Crystal; Space group; Theory; Net magnetic moment [μB per atom]; observed
Rb4PdC16Cl6; No. 8; r2SCAN; 0.00; -
Th3NbAlSn4; No. 63; r2SCAN; 0.00; -
MnGe; P63/mmc; r2SCAN; 1.53; MnGe (cubic B20 (FeSi type), P213): saturation moment per atom 1 μB (ceramic, high-field magnetisation)
Mn(SeH)2; No. 43; r²SCAN+rVV10; 0.00; -